First-principles data

TiNbB2 (Amm2); MACE-MPA-0 (machine-learned potential); average volume per atom 11.1 A^3/atom
GeSiC (P3m1); PET-OMat-S (machine-learned potential); average volume per atom 14.1 A^3/atom
AlInN2 (P4/mmm); DFT (PBEsol); average volume per atom 10.7 A^3/atom
HfTiSi2 (Pmc2_1); PET-OMat-S (machine-learned potential); average volume per atom 16.1 A^3/atom
Sc3Al2N5 (Immm); DFT (PBEsol); average volume per atom 10.1 A^3/atom
Mg3CdZn2S6 (C2); DFT (PBEsol); average volume per atom 21.7 A^3/atom
gamma-MoC; DFT (PBEsol); average volume per atom 10.1 A^3/atom
HfZrTi2O8 (Pm); DFT (PBE); average volume per atom 18.8 A^3/atom
AsNbO4 (Pna21); DFT (PBEsol); average volume per atom 13.1 A^3/atom
zinc-blende SnGe; MACE-MPA-0 (machine-learned potential); average volume per atom 28.5 A^3/atom
SiGe3 (Cm); Tersoff (force field); average volume per atom 23.2 A^3/atom
GaP (R-3m); PET-OMAD-S (machine-learned potential); average volume per atom 20.1 A^3/atom [expt.: GaP (F-43m): volume 20.24 Å³/atom (diffraction)]
Ga4Sb3As (P-43m); MACE-MPA-0 (machine-learned potential); average volume per atom 28.3 A^3/atom
CoNiSi2 (Pmc2_1); PET-OMat-S (machine-learned potential); average volume per atom 11.9 A^3/atom
N-phase NaNbO3; DFT (PBEsol); average volume per atom 11.9 A^3/atom [expt.: volume 11.93 Å³/atom (84 K, diffraction)]
GeSiO4 (P2_1/c); DFT (PBE); average volume per atom 8.8 A^3/atom
Cd4HgTe5 (R3m); MACE-MPA-0 (machine-learned potential); average volume per atom 36.9 A^3/atom
HfZrO4 (I-4m2); MACE-MPA-0+D3(BJ) (machine-learned potential); average volume per atom 14.4 A^3/atom
O1-NiO2 (P-3m1); PET-OMat-S+D3(BJ) (machine-learned potential); average volume per atom 10.0 A^3/atom
alpha-cristobalite SiO2 (P41212); DFT (PBE); average volume per atom 14.2 A^3/atom [expt.: volume 14.27 Å³/atom (296 K, diffraction)]
NbTiO4 (I-4m2); DFT (PBE); average volume per atom 12.5 A^3/atom
Tl3GeF7 (P4/mbm); DFT (r2SCAN); average volume per atom 17.1 A^3/atom
Sr3Zr2NbO9 (P-3m1); DFT (PBE); average volume per atom 14.1 A^3/atom
HgMgS2 (P4/mmm); PET-OMat-S (machine-learned potential); average volume per atom 20.0 A^3/atom